{"compound": "beta-PbO₂", "system": "[100] axis strained uniaxially by +1.5%", "method": "MACE-MPA-0 (machine-learned potential)", "remark": "without LO-TO splitting", "highest zone-center phonon frequency [cm⁻¹]": 599, "lab value": "unstrained PbO2 (P42/mnm): highest zone-centre phonon 653 cm⁻¹ (Raman)"}
{"compound": "K₄NiP₂S₈", "space_group": "P1̄, no. 2", "method": "DFT (r2SCAN)", "remark": "doubtful", "mean electron effective mass [electron masses]": 3.26}
{"compound": "Mg3SSe2", "space_group": "Immm", "system": "at 5 GPa", "method": "DFT (r2SCAN)", "volume [Å³ per atom]": 18.3}
{"compound": "Al2PAs", "space_group": "P21/m", "method": "PET-OMAD-S (machine-learned potential)", "elastic Debye temperature [K]": 394.7}
{"compound": "SrRh₂Sn₂", "space_group": "Fmmm, no. 69", "method": "rev-vdW-DF2", "density of states within about 0.4 eV of the Fermi level [states/eV per atom]": 0.482}
{"compound": "CdI2-type SiS₂", "space_group": "P3̄m1, no. 164", "method": "r2SCAN+D3(BJ)", "remark": "without LO-TO splitting", "highest zone-center phonon frequency [cm⁻¹]": 579, "lab value": "SiS2 (bulk chain structure of edge-sharing tetrahedra, Ibam): highest zone-centre phonon 630 cm⁻¹ (Raman)"}
{"compound": "ordered Ba₀.₅Ca₀.₅", "space_group": "Cmmm, no. 65", "method": "DFT (LDA)", "remark": "without LO-TO splitting", "highest zone-center phonon frequency [cm⁻¹]": 132}
{"compound": "Lu2C3N6", "space_group": "R32", "system": "+2.25% biaxial strain in the (10-10) plane, other dimensions held", "method": "DFT (r2SCAN)", "energy relative to the unstrained cell [meV/atom]": 13.29, "mean in-plane stress, positive in tension [GPa]": 5.984}
{"compound": "cubic BaZrO₃", "space_group": "Pm3̄m, no. 221", "method": "DFT (PBEsol)", "static dielectric constant": 72.0, "lab value": "static permittivity 43 (ceramic, at 1 MHz)"}
{"compound": "ScMnPt₂", "space_group": "I4/mmm, no. 139", "system": "with the lattice vectors of TiMnPt₂", "method": "DFT (r2SCAN)", "net magnetic moment [μB per atom]": 1.07}
{"compound": "WC-type NbN", "system": "[112̄0]–[11̄00] shear strain: +3%", "method": "DFT (PBEsol)", "remark": "doubtful", "resistivity at 300 K [μΩ cm]": 27.3, "lab value": "unstrained NbN (phase not stated): resistivity 58 μΩ cm"}
{"compound": "Ga₃AlP₃N", "space_group": "Pm, no. 6", "method": "PBE0-1/3", "calculated band gap [eV]": 1.99}